Simulation summary

Compound, Space group, Case, Theory, Remark, Result, experiment
YSi2, P6/mmm, +2.4% shear strain between [0001] and [1-100], r²SCAN, -, average DOS within approximately ±0.2 eV of the Fermi level 0.553 states/eV per atom; Fermi velocity averaged over the Fermi surface 7.392 10⁵ m/s; E_strained − E_unstrained 1.720 meV/atom; shear stress component 1.193 GPa, -
Nb4Mn, I4/m, +1% biaxial strain in the (001) plane, r²SCAN+rVV10, -, average DOS within approximately ±0.2 eV of the Fermi level 0.875 states/eV per atom; E_strained − E_unstrained 2.803 meV/atom; half-trace of the in-plane stress tensor (compression negative) 2.679 GPa, -
AlLuSi, No. 63, -, r²SCAN, -, average DOS within approximately ±0.2 eV of the Fermi level 0.254 states/eV per atom; intraband plasma frequency ω_p (isotropic average) 4.498 eV; direction-averaged resistivity scaling figure of merit (ρ_0λ) 18.85 10⁻¹⁶ Ω m², -
NiPd2Si6, No. 164, -, HSE06, -, average DOS within approximately ±0.2 eV of the Fermi level 0.271 states/eV per atom, -
InMgSrRb, No. 216, -, PBEsol, -, average DOS within approximately ±0.2 eV of the Fermi level 0.914 states/eV per atom; Fermi velocity averaged over the Fermi surface 3.962 10⁵ m/s; isotropic shear modulus μ (Hill approximation) 7.04 GPa; E_Hill 18.59 GPa; single-crystal elastic constant C11 19.36 GPa; single-crystal elastic constant C12 16.16 GPa, -
CuMo2C, No. 194, -, r²SCAN+SOC, -, average DOS within approximately ±0.2 eV of the Fermi level 0.497 states/eV per atom, -
AlGaCd2, No. 12, -, r²SCAN, -, average DOS within approximately ±0.2 eV of the Fermi level 0.323 states/eV per atom; Fermi velocity averaged over the Fermi surface 13.27 10⁵ m/s, -
FePd, I41/amd, +0.5% biaxial strain in the (001) plane, LDA, -, average DOS within approximately ±0.2 eV of the Fermi level 1.035 states/eV per atom; Fermi velocity averaged over the Fermi surface 2.883 10⁵ m/s; near-E_F spin polarization -71.46 %; maximum atom-resolved spin moment 2.726 μB; E_strained − E_unstrained 0.485 meV/atom; half-trace of the in-plane stress tensor (compression negative) 1.187 GPa, "unstrained FePd (P4/mmm): ordered moment = 3.01 μB (for Fe, extrapolated from room temperature to 0 K, by neutron diffraction)"
SrAg4Sb2, No. 166, -, r²SCAN, -, average DOS within approximately ±0.2 eV of the Fermi level 0.130 states/eV per atom, -
strontium superoxide, No. 10, -, r²SCAN, -, average DOS within approximately ±0.2 eV of the Fermi level 1.276 states/eV per atom, -
TiPtCu, P4/nmm, -, vdW-DF2, -, average DOS within approximately ±0.2 eV of the Fermi level 0.483 states/eV per atom, -
AlNb, No. 227, with the lattice vectors of WAl, vdW-DF2, -, average DOS within approximately ±0.2 eV of the Fermi level 0.774 states/eV per atom; Fermi velocity averaged over the Fermi surface 3.922 10⁵ m/s, -
WTaCu2, P-6m2, on the lattice of TiTaCu2, HSE06, -, average DOS within approximately ±0.2 eV of the Fermi level 0.620 states/eV per atom; Fermi velocity averaged over the Fermi surface 5.093 10⁵ m/s, -
Mo5Ta, No. 65, P = 5 GPa, LDA, -, average DOS within approximately ±0.2 eV of the Fermi level 0.510 states/eV per atom, -
tantalum phosphide, No. 63, -, LDA, -, average DOS within approximately ±0.2 eV of the Fermi level 0.423 states/eV per atom; Fermi velocity averaged over the Fermi surface 5.196 10⁵ m/s, -
AlB2-type magnesium diboride, No. 191, -1.5% strain applied along the [11-20] axis, HSE06, doubtful: the cell isn't fully relaxed, "average DOS within approximately ±0.2 eV of the Fermi level 0.183 states/eV per atom; Fermi velocity averaged over the Fermi surface 9.564 10⁵ m/s; E_strained − E_unstrained 1.849 meV/atom; σ (uniaxial, tension positive) -5.692 GPa", -
Ni4InGe3, Im-3m, on the lattice of Ni4AlGe3, optB86b-vdW, -, average DOS within approximately ±0.2 eV of the Fermi level 0.442 states/eV per atom; maximum atom-resolved spin moment 0.000 μB, -
Au4AgCa2Sb3, No. 115, -, r²SCAN+SOC, -, average DOS within approximately ±0.2 eV of the Fermi level 0.293 states/eV per atom, -
NiNa2O2, No. 166, -, LDA, -, average DOS within approximately ±0.2 eV of the Fermi level 0.505 states/eV per atom; near-E_F spin polarization 73.81 %; maximum atom-resolved spin moment 1.033 μB, -
AgPtSc2, No. 123, -, r²SCAN+SOC, doubtful, average DOS within approximately ±0.2 eV of the Fermi level 0.598 states/eV per atom, -
OsLaSi3, No. 107, -, optB88-vdW, -, average DOS within approximately ±0.2 eV of the Fermi level 0.361 states/eV per atom, -
Cu2AuY3, No. 123, -, HSE06, -, average DOS within approximately ±0.2 eV of the Fermi level 0.457 states/eV per atom; isotropic shear modulus μ (Hill approximation) 29.88 GPa; E_Hill 78.90 GPa; single-crystal elastic constant C11 103.7 GPa; single-crystal elastic constant C12 66.43 GPa; single-crystal elastic constant C13 50.30 GPa, -
AlTi4C2Se, No. 187, with the lattice vectors of Ti4GaC2Se, PBEsol, -, average DOS within approximately ±0.2 eV of the Fermi level 0.257 states/eV per atom, -
boron phosphide, No. 187, -, TM, -, average DOS within approximately ±0.2 eV of the Fermi level 0.300 states/eV per atom; Fermi velocity averaged over the Fermi surface 14.59 10⁵ m/s; energy relative to zinc blende 1208 meV/atom, -